BaCaI4 (space group P2/c, monoclinic) / an estimate of Ce³⁺'s light (r²SCAN+U ΔSCF and a learned potential's force constants, scaled to measurement) / estimated Ce³⁺ 5d→4f emission energy: 3.09 eV
Ag3Cd (space group I4/mmm, tetragonal) / DFT-r2SCAN / net magnetization: 0.00 μB/atom